Q: What does PBEsol give for Mg1 O6 Si2 Zn1 (space group R3, No. 146)?
A: The lowest ω<sub>opt</sub>(Γ) (< 0 if imaginary) is 154.2 1/cm, the ⟨ε<sub>∞</sub>⟩ is 3.490, the direction-averaged n(0) is 1.868 and the signed birefringence (n<sub>ε</sub> − n<sub>ω</sub>) is 0.000.

Q: What does LDA give for rhombohedral perovskite LaAlO<sub>3</sub> (uniaxial [1-100] strain of +2.4%)?
A: The lowest ω<sub>opt</sub>(Γ) (< 0 if imaginary) is 52.13 1/cm, the ⟨ε<sub>∞</sub>⟩ is 4.731 and the direction-averaged n(0) is 2.175.
As measured, unstrained LaAlO3 (R-3c) has a refractive index of 2 (single crystal, at 611 nm). As measured, unstrained LaAlO3 (perovskite, R-3c) has an electronic permittivity of 4.51 (single crystal, FTIR reflectivity with factorized TO-LO fit).